Relaxed structures from a DFT study of interstitial Pd in BAs (F-43m)

They can include metastable forms and reference structures, such as a clean host or a free molecule. Learned potentials proposed many of the starting structures, and made any amorphous part.

A periodic cell (As64B64Pd), relaxed in r2SCAN:
129
Lattice="-9.5689 0 9.5689 0 9.5689 9.5689 -9.5689 9.5689 0" pbc="T T T"
B -2.388 2.39 0.009
B -4.765 4.768 0.037
B -7.189 7.19 0.035
B -9.569 9.57 0.005
B -4.784 2.393 2.397
B -7.177 4.784 2.399
B -2.39 4.785 2.397
B -9.568 7.177 2.397
B -4.783 7.177 2.399
B -11.96 9.568 2.4
B -7.175 9.569 2.396
B -9.565 11.963 2.4
As -3.587 3.589 3.591
As -5.98 5.98 3.593
As -8.372 8.373 3.591
As -10.763 10.766 3.594
B -4.769 0.032 4.773
B -7.178 2.395 4.787
B -9.566 4.782 4.787
B -4.784 4.784 4.788
B -0.029 4.772 4.773
B -11.929 7.189 4.775
B -7.176 7.177 4.788
B -2.393 7.178 4.787
B -9.567 9.569 4.789
B -4.782 9.568 4.787
B -7.187 11.931 4.777
B -11.96 11.963 4.788
As -5.981 3.589 5.982
As -8.372 5.979 5.982
As -3.588 5.981 5.982
As -10.755 8.38 5.983
As -5.979 8.373 5.982
As -13.149 10.774 5.982
As -8.378 10.756 5.984
As -10.771 13.151 5.983
B -7.195 0.037 7.202
B -9.567 2.392 7.179
B -4.785 2.395 7.179
B -11.921 4.764 7.204
B -7.176 4.785 7.18
B -2.394 4.785 7.179
B -14.307 7.216 7.24
B -9.565 7.176 7.18
B -4.784 7.177 7.179
B -0.039 7.2 7.204
B -11.956 9.574 7.178
B -7.175 9.566 7.181
B -2.391 9.568 7.179
B -4.758 11.919 7.207
B -9.575 11.955 7.178
B -7.219 14.302 7.252
As -8.373 3.588 8.376
As -10.753 5.979 8.386
As -5.98 5.981 8.374
As -13.138 8.391 8.392
As -8.374 8.375 8.376
As -3.587 8.373 8.375
As -15.549 10.775 8.385
As -10.766 10.764 8.372
As -5.978 10.754 8.387
As -8.394 13.135 8.395
As -13.155 13.156 8.375
As -10.774 15.549 8.386
B -9.566 4.786 9.572
B -4.784 4.784 9.569
B -11.959 7.175 9.573
B -7.177 7.178 9.568
B -14.352 9.572 9.575
B -9.572 9.57 9.572
B -4.783 9.568 9.572
B -16.744 11.962 9.572
B -11.96 11.96 9.571
B -7.176 11.958 9.576
B -9.573 14.352 9.576
B -11.961 16.746 9.571
As -10.761 3.589 10.771
As -13.148 5.98 10.779
As -8.381 5.98 10.757
As -15.548 8.38 10.777
As -10.771 8.369 10.762
As -5.98 8.384 10.756
As -17.94 10.766 10.769
As -13.159 10.762 10.763
As -8.37 10.768 10.761
As -3.587 10.763 10.771
As -15.549 13.147 10.758
As -5.979 13.15 10.778
As -10.762 13.159 10.764
As -13.146 15.55 10.757
As -8.38 15.548 10.777
As -10.765 17.941 10.77
B -7.195 4.766 11.927
B -4.762 7.199 11.924
B -9.581 7.179 11.95
B -11.96 9.57 11.96
B -7.179 9.582 11.951
B -14.35 11.952 11.954
B -9.571 11.959 11.96
B -11.951 14.351 11.953
As -15.547 15.554 13.011
As -8.407 8.407 13.121
As -13.122 13.124 13.128
As -10.772 5.982 13.151
As -13.154 8.374 13.158
As -15.548 10.758 13.152
As -10.765 10.763 13.161
As -5.982 10.773 13.152
As -17.935 13.159 13.164
As -8.375 13.154 13.157
As -10.756 15.547 13.152
As -13.157 17.939 13.164
B -7.269 7.274 14.293
B -14.256 14.26 14.307
B -9.577 9.579 14.35
B -11.95 11.951 14.352
Pd -15.572 15.54 15.433
As -10.773 8.384 15.551
As -13.145 10.755 15.553
As -8.381 10.773 15.551
As -15.533 13.03 15.563
As -10.755 13.146 15.553
As -13.036 15.536 15.558
As -18.068 15.564 15.557
As -15.56 18.063 15.553
As -10.764 10.766 17.945
As -17.94 17.943 17.949
As -13.151 13.154 17.951
As -15.546 15.545 18.05

A periodic cell (As64B64Pd), relaxed in r2SCAN with forces of up to 0.12 eV/Å left:
129
Lattice="-9.5689 0 9.5689 0 9.5689 9.5689 -9.5689 9.5689 0" pbc="T T T"
B -2.358 2.378 0.022
B -7.187 7.207 0.02
B -9.567 9.568 0.002
B -4.763 2.378 2.429
B -7.185 4.799 2.425
B -2.39 4.783 2.395
B -9.566 7.182 2.403
B -4.784 7.176 2.394
B -11.951 9.568 2.403
B -7.174 9.568 2.394
B -9.567 11.96 2.393
As -3.579 3.589 3.602
As -5.98 5.989 3.6
As -8.367 8.38 3.599
As -10.757 10.771 3.599
B -7.174 2.393 4.79
B -9.566 4.783 4.788
B -4.783 4.783 4.789
B -0.01 4.782 4.774
B -11.953 7.181 4.79
B -7.173 7.175 4.79
B -2.394 7.174 4.787
B -14.352 9.568 4.788
B -9.557 9.578 4.799
B -4.785 9.557 4.776
B -11.961 11.961 4.788
As -5.978 3.591 5.986
As -8.371 5.982 5.985
As -3.589 5.981 5.986
As -10.758 8.38 5.988
As -5.979 8.364 5.977
As -13.156 10.767 5.984
As -8.357 10.781 5.997
As -10.777 13.16 5.975
B -9.564 2.393 7.18
B -11.93 4.798 7.169
B -7.175 4.783 7.179
B -14.337 7.206 7.168
B -9.566 7.174 7.181
B -4.782 7.174 7.183
B -0.013 7.189 7.176
B -7.185 9.535 7.17
B -16.744 9.571 7.179
B -11.961 9.568 7.18
B -2.381 9.558 7.177
B -9.606 11.95 7.168
B -14.352 11.96 7.179
B -11.963 14.354 7.182
Pd -6.158 13.002 8.198
As -8.369 3.591 8.377
As -10.755 5.988 8.376
As -5.979 5.981 8.376
As -13.151 8.383 8.376
As -8.378 8.363 8.376
As -3.572 8.361 8.381
As -5.951 10.604 8.4
As -15.548 10.768 8.376
As -10.777 10.759 8.376
As -13.157 13.158 8.376
As -8.539 13.192 8.384
As -10.777 15.565 8.38
B -14.335 4.795 9.591
B -9.565 4.783 9.571
B -11.959 7.176 9.571
B -7.172 7.174 9.573
B -4.742 9.518 9.611
B -14.353 9.57 9.571
B -9.576 9.56 9.568
B -16.744 11.96 9.571
B -11.962 11.963 9.573
B -14.352 14.352 9.57
B -9.615 14.389 9.607
B -11.96 16.745 9.573
B -7.215 11.892 9.701
As -10.754 3.589 10.776
As -13.151 5.986 10.773
As -8.37 5.981 10.766
As -15.55 8.384 10.774
As -10.767 8.372 10.767
As -5.973 8.361 10.782
As -8.403 10.736 10.8
As -17.939 10.767 10.767
As -13.159 10.769 10.766
As -3.577 10.766 10.778
As -15.548 13.159 10.766
As -10.777 13.165 10.782
As -13.156 15.551 10.766
As -8.371 15.559 10.777
As -10.763 17.943 10.77
As -5.98 13.151 10.868
B -9.567 7.174 11.96
B -11.962 9.569 11.96
B -7.176 9.558 11.972
B -14.351 11.963 11.961
B -9.578 11.96 11.972
B -16.741 14.353 11.961
B -11.961 14.355 11.964
B -14.348 16.743 11.963
As -15.548 10.758 13.147
As -17.949 13.159 13.146
As -13.143 13.164 13.148
As -15.543 15.564 13.148
As -10.768 5.984 13.156
As -13.156 8.371 13.154
As -8.374 8.377 13.16
As -10.763 10.765 13.159
As -5.98 10.761 13.168
As -8.376 13.158 13.167
As -10.763 15.552 13.162
As -13.154 17.943 13.162
B -7.178 7.187 14.342
B -16.756 11.948 14.316
B -11.949 11.958 14.344
B -14.316 14.387 14.31
B -9.565 9.571 14.357
As -15.537 13.182 15.386
As -10.764 8.377 15.549
As -13.122 10.732 15.517
As -10.757 13.158 15.547
As -17.98 15.591 15.513
As -15.55 17.951 15.547
As -8.37 10.769 15.553
As -13.149 15.557 15.555
B -14.227 11.887 16.7
B -16.82 14.481 16.687
As -10.756 10.762 17.944
As -13.058 13.151 17.943
As -15.557 15.65 17.94
As -17.946 17.951 17.943

A periodic cell (As27B27Pd, charge +2), relaxed in HSE06 with forces of up to 0.10 eV/Å left:
55
Lattice="-7.1767 0 7.1767 0 7.1767 7.1767 -7.1767 7.1767 0" pbc="T T T"
B -2.373 2.365 0.03
B -4.8 4.798 0.041
B -0.042 2.356 2.319
B -4.786 2.403 2.409
B -7.167 4.795 2.401
B -2.403 4.787 2.408
B -4.797 7.164 2.399
As -3.595 3.596 3.599
As -5.983 5.982 3.597
As -8.366 8.379 3.623
B -4.8 0.058 4.827
B -7.174 2.386 4.803
B -2.403 2.405 4.798
B -4.789 4.789 4.793
B -0.056 4.808 4.823
B -7.168 7.178 4.794
B -2.394 7.175 4.801
B -4.83 9.473 4.817
B -9.456 4.823 4.853
As -5.986 3.593 5.978
As -3.597 5.985 5.98
As -10.764 8.396 6.008
As -5.995 8.353 6.044
As -8.392 10.769 6.005
As -8.328 6.021 6.056
B -4.813 2.369 7.146
B -7.178 4.77 7.185
B -2.389 4.804 7.156
B -9.578 7.191 7.205
B -4.775 7.169 7.189
B -7.186 9.581 7.2
B -7.176 14.338 7.174
As -10.741 10.719 8.25
As -8.387 3.601 8.377
As -10.769 5.989 8.393
As -6.012 6.013 8.378
As -13.153 8.353 8.362
As -8.371 8.377 8.4
As -3.602 8.385 8.382
As -5.988 10.769 8.394
As -8.368 13.145 8.371
B -4.892 4.662 9.277
B -2.371 7.21 9.511
B -7.184 7.182 9.605
B -9.578 9.571 9.582
As -8.394 5.986 10.777
As -10.776 8.323 10.767
As -5.98 8.391 10.778
As -8.319 10.771 10.772
As -13.402 10.649 10.863
Pd -11.149 11.217 10.914
As -10.587 13.441 10.933
As -8.373 8.367 13.163
As -13.146 13.147 13.16
As -10.747 10.772 13.312

A periodic cell (As27B27Pd, charge +1, net moment 1 μB), relaxed in HSE06 with forces of up to 0.15 eV/Å left:
55
Lattice="-7.1767 0 7.1767 0 7.1767 7.1767 -7.1767 7.1767 0" pbc="T T T"
B -2.372 2.368 0.036
B -4.806 4.802 0.04
B -2.368 0.037 2.358
B -4.789 2.401 2.408
B -0.04 2.361 2.354
B -7.163 4.801 2.391
B -2.401 4.787 2.407
B -4.804 7.159 2.389
As -3.596 3.595 3.598
As -5.987 5.985 3.597
As -8.376 8.375 3.603
B -4.803 0.037 4.805
B -7.17 2.392 4.804
B -2.401 2.4 4.794
B -4.791 4.789 4.795
B -0.038 4.8 4.804
B -9.443 4.859 4.834
B -7.18 7.183 4.795
B -2.394 7.168 4.803
B -4.862 9.439 4.821
As -5.988 3.597 5.986
As -8.346 6.018 6.04
As -3.599 5.986 5.986
As -10.773 8.385 5.99
As -6.013 8.353 6.04
As -8.387 10.772 5.991
B -4.801 2.387 7.162
B -7.178 4.786 7.195
B -2.39 4.8 7.164
B -9.585 7.192 7.198
B -4.787 7.178 7.195
B -7.194 9.584 7.2
As -10.772 10.768 8.29
As -8.381 3.594 8.382
As -10.773 5.989 8.39
As -6.009 6.012 8.379
As -13.159 8.367 8.365
As -8.385 8.383 8.392
As -3.593 8.382 8.384
As -5.991 10.772 8.391
As -8.371 13.157 8.368
B -4.83 4.816 9.448
B -7.193 7.192 9.591
B -9.577 9.574 9.574
As -8.39 5.99 10.777
As -10.783 8.295 10.768
As -5.992 8.389 10.777
As -13.334 10.727 10.777
As -8.299 10.779 10.771
As -10.726 13.336 10.788
Pd -10.99 10.99 10.993
As -8.376 8.373 13.158
As -13.151 13.149 13.151
As -10.752 10.766 13.34
B -14.351 14.347 14.347

A periodic cell (As27B27Pd), relaxed in HSE06:
55
Lattice="-7.1767 0 7.1767 0 7.1767 7.1767 -7.1767 7.1767 0" pbc="T T T"
B -2.389 2.39 0.048
B -4.808 4.806 0.046
B -7.185 7.188 0.036
B -2.394 0.033 2.406
B -4.795 2.403 2.416
B -0.028 2.397 2.406
B -7.17 4.801 2.405
B -2.403 4.794 2.416
B -4.803 7.165 2.406
As -3.599 3.599 3.603
As -5.993 5.99 3.603
As -8.382 8.384 3.602
B -4.816 0.037 4.826
B -7.163 2.383 4.826
B -2.404 2.404 4.804
B -4.794 4.793 4.804
B -0.036 4.816 4.828
B -7.19 7.185 4.801
B -2.38 7.158 4.828
B -9.552 4.83 4.867
B -4.826 9.534 4.88
As -5.992 3.599 5.994
As -8.379 5.998 5.996
As -3.599 5.991 5.995
As -10.777 8.383 5.994
As -6.004 8.371 6
As -8.383 10.776 5.995
B -4.81 2.39 7.169
B -7.197 4.796 7.188
B -2.386 4.811 7.168
B -9.58 7.181 7.189
B -4.798 7.193 7.189
B -7.182 9.578 7.19
As -10.774 10.778 8.25
As -6.021 6.019 8.349
As -8.381 3.6 8.388
As -10.774 5.991 8.387
As -13.161 8.389 8.396
As -8.36 8.358 8.352
As -3.602 8.382 8.387
As -5.994 10.773 8.387
As -8.388 13.164 8.395
B -4.882 4.894 9.53
B -9.493 9.491 9.54
B -7.189 7.188 9.581
Pd -10.801 10.765 10.661
As -8.381 5.992 10.78
As -10.751 8.265 10.78
As -5.994 8.382 10.779
As -13.282 10.803 10.779
As -8.277 10.751 10.777
As -10.799 13.281 10.775
As -8.381 8.382 13.181
As -13.168 13.169 13.18
As -10.776 10.772 13.275

A periodic cell (As27B27Pd, charge +4), relaxed in HSE06 with forces of up to 0.11 eV/Å left:
55
Lattice="-7.1767 0 7.1767 0 7.1767 7.1767 -7.1767 7.1767 0" pbc="T T T"
B -0.012 0.008 0.004
B -2.375 2.372 0.019
B -4.825 4.826 0.024
B -2.381 0.043 2.369
B -4.793 2.408 2.393
B -0.037 2.361 2.366
B -7.172 4.813 2.367
B -2.402 4.792 2.404
B -4.824 7.138 2.351
As -3.598 3.597 3.606
As -5.991 5.972 3.608
As -8.398 8.387 3.607
B -5.058 9.251 4.569
B -4.806 0.043 4.807
B -7.166 2.389 4.806
B -2.407 2.41 4.784
B -4.791 4.785 4.782
B -0.042 4.817 4.826
B -9.478 4.906 4.809
B -2.38 7.144 4.819
B -7.195 7.178 4.755
As -5.976 3.605 6.011
As -8.324 6.046 6.036
As -3.6 5.976 6.005
As -6.035 8.347 6.034
As -10.766 8.402 6.013
As -8.396 10.778 6.007
B -4.81 2.388 7.179
B -7.167 4.797 7.184
B -2.399 4.797 7.18
B -9.575 7.203 7.181
B -4.77 7.187 7.17
B -7.192 9.604 7.174
As -10.77 10.781 8.346
As -8.377 3.619 8.393
As -10.758 5.99 8.391
As -5.994 6.019 8.377
As -13.167 8.374 8.38
As -8.363 8.378 8.387
As -3.607 8.392 8.39
As -5.99 10.771 8.394
As -8.385 13.173 8.386
B -4.808 4.851 9.539
B -9.544 9.558 9.543
B -7.181 7.188 9.583
As -10.738 8.196 10.743
As -13.341 10.841 10.732
As -8.381 5.988 10.786
As -5.987 8.394 10.786
As -8.286 10.773 10.796
As -10.773 13.295 10.786
Pd -10.93 10.683 11.094
As -8.372 8.375 13.175
As -13.169 13.183 13.175
As -10.586 10.974 13.397

A periodic cell (As27B27Pd, charge +3, net moment 1 μB), relaxed in HSE06:
55
Lattice="-7.1767 0 7.1767 0 7.1767 7.1767 -7.1767 7.1767 0" pbc="T T T"
B -2.377 2.373 0.024
B -4.823 4.822 0.028
B -4.828 7.14 2.347
B -2.384 0.037 2.372
B -4.791 2.408 2.404
B -0.05 2.357 2.351
B -7.167 4.813 2.374
B -2.404 4.791 2.407
As -3.598 3.599 3.604
As -5.987 5.979 3.604
As -8.393 8.387 3.604
B -5.06 9.283 4.588
B -4.805 0.038 4.807
B -7.165 2.392 4.807
B -2.405 2.409 4.791
B -4.79 4.789 4.79
B -0.042 4.808 4.819
B -9.468 4.908 4.804
B -7.187 7.185 4.761
B -2.39 7.152 4.814
As -5.979 3.602 5.998
As -8.323 6.048 6.044
As -3.599 5.978 6
As -10.77 8.397 5.998
As -8.397 10.777 6.002
As -6.02 8.359 6.051
B -4.804 2.393 7.175
B -7.166 4.793 7.187
B -2.395 4.803 7.182
B -9.58 7.205 7.185
B -4.772 7.182 7.184
B -0.013 7.182 7.173
B -7.195 9.603 7.188
As -10.775 10.776 8.333
As -8.373 3.619 8.391
As -10.757 5.996 8.391
As -5.992 6.014 8.384
As -13.171 8.373 8.365
As -8.367 8.382 8.389
As -3.602 8.392 8.394
As -5.986 10.773 8.395
As -8.381 13.171 8.38
B -4.808 4.829 9.534
B -9.555 9.566 9.545
B -7.184 7.19 9.588
As -10.762 8.216 10.742
As -13.334 10.801 10.738
As -8.383 5.99 10.781
As -5.987 8.391 10.78
As -8.282 10.777 10.784
As -10.769 13.287 10.781
Pd -10.906 10.703 11.113
As -8.378 8.38 13.162
As -13.167 13.173 13.162
As -10.597 10.958 13.41

A periodic cell (As27B27Pd, charge +2, net moment 2 μB), relaxed in HSE06 with forces of up to 0.20 eV/Å left:
55
Lattice="-7.1767 0 7.1767 0 7.1767 7.1767 -7.1767 7.1767 0" pbc="T T T"
B -2.372 2.375 0.025
B -4.819 4.818 0.027
B -7.185 7.184 0.024
B -2.383 0.046 2.379
B -4.792 2.409 2.404
B -0.032 2.379 2.382
B -7.168 4.813 2.386
B -2.405 4.786 2.405
B -4.81 7.154 2.388
As -3.6 3.598 3.602
As -5.991 5.984 3.608
As -8.385 8.388 3.609
B -4.82 0.048 4.824
B -7.164 2.38 4.823
B -2.407 2.409 4.798
B -4.793 4.787 4.797
B -0.036 4.817 4.827
B -9.495 4.885 4.823
B -2.377 7.148 4.822
B -7.189 7.184 4.785
B -4.857 9.472 4.836
As -5.987 3.6 5.998
As -8.355 6.015 6.021
As -3.603 5.981 5.997
As -10.773 8.393 6
As -6.026 8.355 6.018
As -8.39 10.772 6.001
B -4.815 2.385 7.179
B -7.186 4.788 7.186
B -2.387 4.812 7.179
B -9.586 7.187 7.186
B -4.79 7.188 7.181
B -7.19 9.584 7.187
As -10.775 10.772 8.29
As -8.381 3.602 8.384
As -10.77 5.984 8.386
As -6.012 6.017 8.362
As -13.165 8.376 8.39
As -8.367 8.361 8.368
As -3.605 8.389 8.382
As -5.994 10.77 8.386
As -8.384 13.17 8.389
B -4.856 4.873 9.521
B -9.53 9.514 9.539
B -7.188 7.187 9.588
As -8.382 5.983 10.774
As -10.759 8.245 10.778
As -5.992 8.39 10.773
As -13.3 10.793 10.774
Pd -10.815 10.808 10.837
As -8.269 10.754 10.774
As -10.788 13.319 10.775
As -8.373 8.367 13.174
As -13.174 13.177 13.175
As -10.779 10.768 13.303

A periodic cell (As27B27Pd, charge +2), relaxed in HSE06 with forces of up to 0.15 eV/Å left:
55
Lattice="-7.1767 0 7.1767 0 7.1767 7.1767 -7.1767 7.1767 0" pbc="T T T"
B -2.37 2.364 0.026
B -4.813 4.812 0.049
B -2.357 0.043 2.329
B -0.055 2.342 2.319
B -4.788 2.401 2.409
B -7.156 4.805 2.378
B -2.401 4.787 2.408
B -4.808 7.152 2.373
As -3.595 3.594 3.601
As -5.984 5.983 3.6
As -8.375 8.372 3.611
B -9.413 4.925 4.746
B -4.942 9.392 4.709
B -4.795 0.043 4.805
B -7.172 2.401 4.798
B -2.401 2.4 4.79
B -4.79 4.789 4.791
B -0.045 4.793 4.805
B -7.179 7.181 4.785
B -2.404 7.17 4.796
As -5.983 3.597 5.986
As -3.599 5.981 5.988
As -10.769 8.391 5.995
As -8.393 10.769 5.996
As -8.342 6.016 6.068
As -6.005 8.356 6.064
B -4.801 2.388 7.163
B -7.165 4.777 7.197
B -2.391 4.8 7.166
B -9.588 7.197 7.199
B -4.777 7.168 7.196
B -7.196 9.591 7.199
As -10.767 10.761 8.305
As -8.381 3.602 8.386
As -10.766 5.992 8.401
As -5.989 5.996 8.404
As -13.161 8.357 8.353
As -8.383 8.384 8.401
As -3.598 8.384 8.389
As -5.99 10.767 8.401
As -8.363 13.157 8.357
B -4.803 4.783 9.473
B -7.187 7.187 9.588
B -9.584 9.581 9.579
As -8.388 5.991 10.78
As -10.789 8.291 10.752
As -5.991 8.387 10.78
As -13.365 10.702 10.774
As -8.297 10.785 10.758
As -10.697 13.356 10.793
Pd -11.028 11.013 11.134
As -8.38 8.376 13.148
As -13.148 13.146 13.146
As -10.742 10.797 13.411
B -7.175 7.17 14.327

A periodic cell (As27B27Pd, charge +2), relaxed in DD-RSH-CAM with forces of up to 0.19 eV/Å left:
55
Lattice="-7.1767 0 7.1767 0 7.1767 7.1767 -7.1767 7.1767 0" pbc="T T T"
B -2.371 2.365 0.021
B -4.806 4.803 0.037
B -2.361 0.038 2.329
B -0.048 2.348 2.32
B -4.788 2.402 2.407
B -7.161 4.799 2.388
B -2.402 4.787 2.406
B -4.802 7.156 2.383
As -3.595 3.594 3.599
As -5.982 5.981 3.597
As -8.374 8.374 3.617
B -4.799 0.045 4.808
B -7.173 2.397 4.798
B -2.402 2.402 4.793
B -4.789 4.788 4.792
B -0.046 4.798 4.807
B -9.431 4.881 4.799
B -7.175 7.178 4.786
B -2.401 7.172 4.796
B -4.895 9.424 4.767
As -5.983 3.596 5.985
As -3.599 5.982 5.986
As -10.768 8.39 5.997
As -8.392 10.769 5.999
As -8.335 6.019 6.066
As -6.007 8.351 6.061
B -4.802 2.384 7.156
B -7.169 4.775 7.195
B -2.391 4.801 7.161
B -9.585 7.194 7.2
B -4.777 7.169 7.194
B -7.193 9.587 7.2
As -10.761 10.751 8.291
As -8.384 3.6 8.382
As -10.769 5.988 8.396
As -5.999 6.006 8.399
As -13.155 8.357 8.357
As -8.381 8.382 8.402
As -3.598 8.386 8.385
As -5.989 10.77 8.397
As -8.363 13.15 8.362
B -4.818 4.765 9.408
B -7.189 7.188 9.597
B -9.584 9.581 9.577
As -8.392 5.989 10.78
As -10.787 8.304 10.76
As -5.988 8.391 10.781
As -13.372 10.677 10.81
As -8.308 10.782 10.766
As -10.664 13.376 10.837
Pd -11.078 11.083 11.048
As -8.375 8.372 13.152
As -13.149 13.146 13.15
As -10.747 10.781 13.359
B -7.174 7.168 14.336

A periodic cell (As27B27Pd, charge +1, net moment 1 μB), relaxed in DD-RSH-CAM with forces of up to 0.16 eV/Å left:
55
Lattice="-7.1767 0 7.1767 0 7.1767 7.1767 -7.1767 7.1767 0" pbc="T T T"
B -2.371 2.367 0.036
B -4.804 4.801 0.039
B -2.368 0.037 2.358
B -4.789 2.401 2.408
B -0.04 2.362 2.354
B -7.164 4.8 2.392
B -2.401 4.787 2.407
B -4.803 7.16 2.39
As -3.596 3.595 3.598
As -5.987 5.985 3.598
As -8.376 8.375 3.603
B -4.802 0.036 4.804
B -7.17 2.392 4.803
B -2.401 2.4 4.794
B -4.791 4.789 4.795
B -0.036 4.799 4.803
B -9.447 4.859 4.835
B -7.181 7.183 4.795
B -2.394 7.168 4.803
B -4.862 9.441 4.822
As -5.988 3.597 5.987
As -8.348 6.017 6.04
As -3.599 5.986 5.987
As -10.773 8.386 5.99
As -6.013 8.354 6.039
As -8.387 10.772 5.991
B -4.801 2.388 7.163
B -7.178 4.787 7.194
B -2.391 4.8 7.165
B -9.585 7.192 7.198
B -4.788 7.179 7.194
B -7.195 9.585 7.199
As -10.773 10.769 8.293
As -8.38 3.594 8.382
As -10.773 5.988 8.39
As -6.01 6.012 8.378
As -13.158 8.367 8.366
As -8.385 8.383 8.391
As -3.594 8.381 8.384
As -5.991 10.771 8.39
As -8.371 13.156 8.368
B -4.832 4.819 9.45
B -7.193 7.192 9.591
B -9.576 9.573 9.573
As -8.389 5.99 10.778
As -10.782 8.297 10.77
As -5.991 8.388 10.778
As -13.331 10.729 10.773
As -8.301 10.779 10.772
As -10.728 13.333 10.784
Pd -10.987 10.987 10.991
As -8.375 8.373 13.158
As -13.15 13.148 13.151
As -10.751 10.764 13.338
B -14.35 14.346 14.348

A periodic cell (As27B27Pd), relaxed in DD-RSH-CAM:
55
Lattice="-7.1767 0 7.1767 0 7.1767 7.1767 -7.1767 7.1767 0" pbc="T T T"
B -2.389 2.39 0.048
B -4.808 4.806 0.046
B -7.185 7.188 0.036
B -2.394 0.033 2.406
B -4.795 2.403 2.416
B -0.028 2.397 2.406
B -7.17 4.801 2.405
B -2.403 4.794 2.416
B -4.803 7.165 2.406
As -3.599 3.599 3.603
As -5.993 5.99 3.603
As -8.382 8.384 3.602
B -4.816 0.037 4.826
B -7.163 2.383 4.826
B -2.404 2.404 4.804
B -4.794 4.793 4.804
B -0.036 4.816 4.828
B -7.19 7.185 4.801
B -2.38 7.158 4.828
B -9.552 4.83 4.867
B -4.826 9.534 4.88
As -5.992 3.599 5.994
As -8.379 5.998 5.996
As -3.599 5.991 5.995
As -10.777 8.383 5.994
As -6.004 8.371 6
As -8.383 10.776 5.995
B -4.81 2.39 7.169
B -7.197 4.796 7.188
B -2.386 4.811 7.168
B -9.58 7.181 7.189
B -4.798 7.193 7.189
B -7.182 9.578 7.19
As -10.774 10.778 8.25
As -6.021 6.019 8.349
As -8.381 3.6 8.388
As -10.774 5.991 8.387
As -13.161 8.389 8.396
As -8.36 8.358 8.352
As -3.602 8.382 8.387
As -5.994 10.773 8.387
As -8.388 13.164 8.395
B -4.882 4.894 9.53
B -9.493 9.491 9.54
B -7.189 7.188 9.581
Pd -10.801 10.765 10.661
As -8.381 5.992 10.78
As -10.751 8.265 10.78
As -5.994 8.382 10.779
As -13.282 10.803 10.779
As -8.277 10.751 10.777
As -10.799 13.281 10.775
As -8.381 8.382 13.181
As -13.168 13.169 13.18
As -10.776 10.772 13.275

A periodic cell (As27B27Pd, charge +4), relaxed in DD-RSH-CAM with forces of up to 0.16 eV/Å left:
55
Lattice="-7.1767 0 7.1767 0 7.1767 7.1767 -7.1767 7.1767 0" pbc="T T T"
B -0.012 0.008 0.004
B -2.377 2.37 0.017
B -4.826 4.824 0.021
B -2.382 0.043 2.368
B -4.794 2.408 2.392
B -0.038 2.361 2.365
B -7.172 4.813 2.367
B -2.402 4.792 2.403
B -4.823 7.139 2.351
As -3.599 3.597 3.606
As -5.99 5.972 3.608
As -8.398 8.387 3.607
B -5.059 9.252 4.568
B -4.804 0.043 4.807
B -7.165 2.391 4.805
B -2.406 2.41 4.784
B -4.792 4.785 4.781
B -0.042 4.816 4.825
B -9.476 4.907 4.807
B -2.381 7.144 4.819
B -7.195 7.179 4.754
As -5.976 3.605 6.013
As -8.323 6.047 6.036
As -3.6 5.975 6.006
As -6.035 8.348 6.037
As -10.766 8.402 6.014
As -8.397 10.778 6.008
B -4.808 2.389 7.18
B -7.166 4.798 7.185
B -2.401 4.796 7.181
B -9.574 7.203 7.182
B -4.77 7.186 7.171
B -7.193 9.604 7.175
As -8.378 3.619 8.391
As -10.758 5.988 8.389
As -5.995 6.019 8.379
As -13.167 8.374 8.38
As -8.364 8.379 8.389
As -3.607 8.391 8.389
As -10.77 10.781 8.351
As -5.99 10.771 8.393
As -8.385 13.172 8.386
B -4.807 4.851 9.541
B -9.544 9.56 9.546
B -7.18 7.189 9.583
As -10.736 8.198 10.741
As -13.34 10.841 10.731
As -8.381 5.988 10.786
As -5.987 8.394 10.786
As -8.287 10.774 10.795
As -10.772 13.293 10.784
Pd -10.93 10.684 11.102
As -8.372 8.375 13.173
As -13.169 13.184 13.174
As -10.586 10.974 13.395

A periodic cell (As27B27Pd, charge +3, net moment 1 μB), relaxed in DD-RSH-CAM with forces of up to 0.11 eV/Å left:
55
Lattice="-7.1767 0 7.1767 0 7.1767 7.1767 -7.1767 7.1767 0" pbc="T T T"
B -2.379 2.371 0.021
B -4.824 4.82 0.025
B -4.827 7.14 2.348
B -2.384 0.037 2.372
B -4.791 2.408 2.403
B -0.051 2.358 2.35
B -7.167 4.813 2.374
B -2.405 4.791 2.406
As -3.598 3.599 3.604
As -5.987 5.979 3.604
As -8.393 8.387 3.605
B -5.058 9.285 4.59
B -4.804 0.038 4.806
B -7.165 2.393 4.805
B -2.405 2.409 4.79
B -4.79 4.789 4.79
B -0.042 4.807 4.817
B -9.467 4.909 4.803
B -7.186 7.186 4.762
B -2.391 7.153 4.813
As -5.979 3.601 5.999
As -8.324 6.048 6.044
As -3.599 5.977 6.001
As -10.771 8.397 5.999
As -8.397 10.777 6.003
As -6.019 8.36 6.053
B -4.803 2.394 7.176
B -7.166 4.794 7.187
B -2.396 4.802 7.183
B -9.579 7.205 7.186
B -4.772 7.181 7.185
B -0.013 7.182 7.172
B -7.196 9.603 7.188
As -10.775 10.776 8.337
As -8.375 3.618 8.389
As -10.758 5.994 8.389
As -5.992 6.013 8.386
As -13.171 8.373 8.366
As -8.368 8.383 8.39
As -3.602 8.391 8.393
As -5.986 10.773 8.395
As -8.382 13.171 8.381
B -4.808 4.83 9.535
B -9.555 9.566 9.547
B -7.184 7.19 9.587
As -10.761 8.219 10.741
As -13.332 10.801 10.737
As -8.383 5.989 10.781
As -5.987 8.391 10.781
As -8.284 10.778 10.783
As -10.768 13.285 10.781
Pd -10.905 10.705 11.116
As -8.378 8.38 13.161
As -13.167 13.173 13.161
As -10.601 10.954 13.405
